r2SCAN gives orthorhombic perovskite BaCeO3 in Pnma a calculated smallest direct gap of 2.21 eV. When it is measured, the band gap is 4.1 eV (optical absorption). r²SCAN+rVV10 predicts that Pb2InBr5 in I4/mcm has a calculated E_g of 2.85 eV. r²SCAN+rVV10 predicts that Ba2AuAs in R-3m (non-spin-polarized) has a modulus of elasticity in shear of 15 GPa and an E-modulus of 38 GPa. r2SCAN predicts that Hf12Ta2Sn in R-3 has an enthalpy of formation of 0.05 eV per atom. r2SCAN predicts that Gd2ReO5 in I4/m has a modulus of elasticity in shear of 69 GPa and an E-modulus of 181 GPa. r²SCAN+rVV10 predicts that ZrSn2S6 in P-31m has a mass density of 4.11 g/cm³, an energy relative to competing phases of 75 meV/atom and a cohesive energy of 4.36 eV per atom. PBE gives CrSeF in I4/m a maximum atomic magnetic moment μ_max of 2.64 Bohr magnetons, a volume magnetization μ_0M of 0.65 T and an energy by which FM order is favored over the best competing order of 0.1 meV per magnetic atom. r²SCAN+U+rVV10 predicts that VO in Pmmn has a maximum atomic magnetic moment μ_max of 2.15 Bohr magnetons, a volume magnetization μ_0M of 0.00 T and an energy by which FM order is favored over the best competing order of -347.4 meV per magnetic atom. RPBE gives L21 ScNi2Ga (compare: mixture) a V_0 (RPBE) of 14.27 A^3/atom and a RPBE enthalpy of formation ΔH_f at 0 K of -0.541 eV per atom. Measurements on it find a volume of 13.67 Å³/atom (diffraction). r2SCAN predicts that LiCaFeF6 in P-31c (remark: the magnetic order is undecided) has a maximum atomic magnetic moment μ_max of 4.04 Bohr magnetons, a volume magnetization μ_0M of 0.00 T and an energy by which FM order is favored over the best competing order of 0.0 meV per magnetic atom. r2SCAN gives Tc2MnB3 in Cmcm a modulus of elasticity in shear of 163 GPa and an E-modulus of 413 GPa. r²SCAN+U predicts that Ra2TiReO6 in P-3m1 has a maximum atomic magnetic moment μ_max of 1.12 Bohr magnetons, a volume magnetization μ_0M of 0.00 T and an energy by which FM order is favored over the best competing order of -345.3 meV per magnetic atom. r2SCAN gives Mg2NiAl in C2/m a magnetic moment of 0.00 μB/atom. r²SCAN+rVV10 gives SiPN3 in P21 a mass density of 3.02 g/cm³, an energy relative to competing phases of 7 meV/atom and a cohesive energy of 5.42 eV per atom. r2SCAN gives Sr2Cu3O5 in Cmmm a mean atomic volume of 13.2 A^3/atom. PBE predicts that Ag2HfF6 in P-3m1 has a mass density of 5.80 g/cm³, an energy relative to competing phases of 13 meV/atom and a cohesive energy of 4.51 eV per atom. r2SCAN predicts that BC6 in R-3 has a modulus of elasticity in shear of 352 GPa and an E-modulus of 805 GPa. PBE gives CeCo2Be2 in I4/mmm a mass density of 6.90 g/cm³, an energy relative to competing phases of 149 meV/atom, a cohesive energy of 4.48 eV per atom and a DOS at E_F of 0.97 per eV per atom. HSE06 predicts that Rb2Pt3S4 in Fmmm has a calculated E_g of 2.42 eV. HSE06 predicts that RbLuCdF6 in P-3 has a calculated E_g of 6.63 eV. PBE predicts that Na3POS3 in Cmc21 has a magnetic moment of 0.00 μB/atom. r²SCAN+rVV10 gives PdCl3 in C2/c a mean atomic volume of 22.0 A^3/atom. r2SCAN predicts that La2Co9Ni8 in R-3m has an enthalpy of formation of -0.08 eV per atom. r²SCAN+rVV10 predicts that Li2GeC3I4 in P-3m1 has a mass density of 4.12 g/cm³, a cohesive energy of 4.23 eV per atom and a DOS at E_F of 0.003 per eV per atom.